Calculated properties

crystal  space group  expt.  theory  remark  maximum zone-center phonon frequency (no LO-TO splitting) [cm⁻¹]
AuCu3-type Pd3Mg  -  -  LDA  without LO-TO splitting  278
rock-salt ScN  Fm-3m  ScN (Fm-3m): highest zone-centre phonon 340.7 cm⁻¹ (film, spectroscopic ellipsometry)  AM05  without LO-TO splitting  300
Os2FeSn  Fm-3m  -  PET-OMat-S (machine-learned potential)  without LO-TO splitting  204
Pb3Sn2S2Se3  R3m  -  MACE-MPA-0 (machine-learned potential)  without LO-TO splitting  224